{"compound": "Ga₂NP", "space_group": "Pmn2₁", "method": "GGA-PBEsol", "V/N [Å^3/atom]": 15.3}
{"compound": "CdPd₅Zn₂", "space_group": "P4/mmm", "method": "r²SCAN", "V/N [Å^3/atom]": 15.1}
{"compound": "Zr₂MnZn", "space_group": "P4/mmm", "system": "at 5 gigapascals", "method": "r2SCAN+rVV10", "V/N [Å^3/atom]": 16.4}
{"compound": "LaCuOSe", "space_group": "P4/nmm", "method": "PET-OMat-S (machine-learned potential)", "V/N [Å^3/atom]": 18.2, "experiment": "volume 18.19 Å³/atom (diffraction)"}
{"compound": "V₇Ru", "space_group": "I4/mmm", "system": "-3% axial strain in the [001] direction", "method": "r2SCAN+rVV10", "V/N [Å^3/atom]": 12.9}
{"compound": "PtPd2Ge4", "space_group": "R-3m", "method": "r2SCAN+rVV10", "V/N [Å^3/atom]": 17.3}
{"compound": "Hf₃Nb₃Pt₂", "space_group": "Pmm2", "system": "-3% axial strain in the [010] direction", "method": "r2SCAN+SOC", "V/N [Å^3/atom]": 17.9}
{"compound": "keatite (SiO2)", "space_group": "P43212", "system": "-1.5% uniaxial strain along [110]", "method": "non-SCC DFTB (tight binding)", "V/N [Å^3/atom]": 13.5, "experiment": "unstrained SiO2 (P43212): volume 13.22 Å³/atom (293 K, diffraction)"}